| Compound | Space group | System | observed | Functional | Remark | Volume per atom [Å³ per atom] |
|---|---|---|---|---|---|---|
| trigonal LiGaTe2 | P3m1 | - | - | DFT-r2SCAN | - | 27 |
| orthorhombic TaAlPt3 | Cmcm | - | - | SevenNet-0 (machine-learned potential) | - | 16 |
| 1T-HfSe2 | P-3m1 | - | - | SCAN+rVV10 | - | 25 |
| trigonal CsPbBiI6 | P312 | - | - | PET-MAD-S 1.6 (machine-learned potential) | - | 54 |
| orthorhombic Ba2SiS4 | Ama2 | - | - | MACE-MPA-0 (machine-learned potential) | - | 29 |
| A15 Ti3Ir | - | - | volume 15.71 Å³/atom (diffraction) | r2SCAN+SOC | - | 16 |
| cubic Cu3PSe4 | P-43m | - | Cu3PSe4 (Pmn21): volume 20.45 Å³/atom (diffraction) | DFT-PBEsol | - | 20 |
| tetragonal Mg4NiZn3 | P4/mmm | - | - | SevenNet-l3i5 (machine-learned potential) | doubtful: it relaxed to a cell whose proportions differ from the given one's by over 8% | 17 |
| orthorhombic RhPt2 | Immm | - | - | DFT-r2SCAN | - | 15 |
| hexagonal SrPdO3 | P6322 | - | - | SG4 | - | 15 |
| monoclinic AlBN2 | Pm | ε_[100] = +2%, uniaxial | - | DFT (LDA) | - | 9 |
| hexagonal MgHf2C | P63/mmc | - | - | DFT-PBEsol | - | 18 |
| monoclinic Sr4YSc7O16 | Pm | external pressure of 2 GPa | - | DFT-PBEsol | - | 12 |
| Zn2HgSe3 | I212121 | - | - | Stillinger-Weber (force field) | - | 23 |
| monoclinic K2ScInO4 | P2/m | - | - | MACE-MPA-0+D3(BJ) (machine-learned potential) | - | 14 |
| rhombohedral AlGeS2 | R-3m | - | - | PET-OMAD-S (machine-learned potential) | - | 19 |
| rhombohedral Pb3ZnS3Te | R3m | - | - | DFT-PBEsol | - | 28 |
| Nb2Ti2CN3 | P2/m | - | - | DFT-PBEsol | - | 10 |
| tetragonal Ag8Al | I4/mmm | +3% equibiaxial strain in (110) | - | HISS | - | 18 |
| Ni2AuCd | P4/mmm | - | - | DFT-PBEsol | - | 14 |
| La2O3 | R-3 | - | La2O3 (Ia-3): volume 18.62 Å³/atom (diffraction) | AM05 | - | 19 |
| tetragonal PdCu2Ga | P4/mmm | - | - | BLYP | - | 14 |
| tetragonal AgCuTl2Se4 | I-42m | - | - | DFT-r2SCAN | - | 27 |
| rhombohedral InGa3P3Bi | R3m | - | - | r2SCAN+SOC | - | 24 |
| tetragonal Al3P2As | P-4m2 | - | - | DFT-PBEsol | - | 21 |
| BeCdSi2As4 | I-4 | - | - | DFT-PBEsol | - | 21 |
| monoclinic PbTaNbO6 | Cm | - | - | SevenNet-l3i5 (machine-learned potential) | - | 15 |
| orthorhombic K2Li2TiTe4 | C222 | - | - | DFT-PBEsol | - | 32 |
| tetragonal ordered Mg0.5Zn0.5SnAs2 | I-4 | +1% equibiaxial strain in (100) | - | LC-ωPBE | - | 25 |
| tetragonal LuOBr | P4/nmm | - | volume 19.73 Å³/atom (293 K, diffraction) | r2SCAN+D3(BJ)-ATM | - | 20 |
| Zn2AuCu | P4/mmm | - | Zn2AuCu (Fm-3m): volume 14.38 Å³/atom (diffraction) | r2SCAN+D3(BJ) | - | 14 |
| tetragonal Cu4SnTe4 | I-42m | - | - | PET-OMAD-S (machine-learned potential) | - | 24 |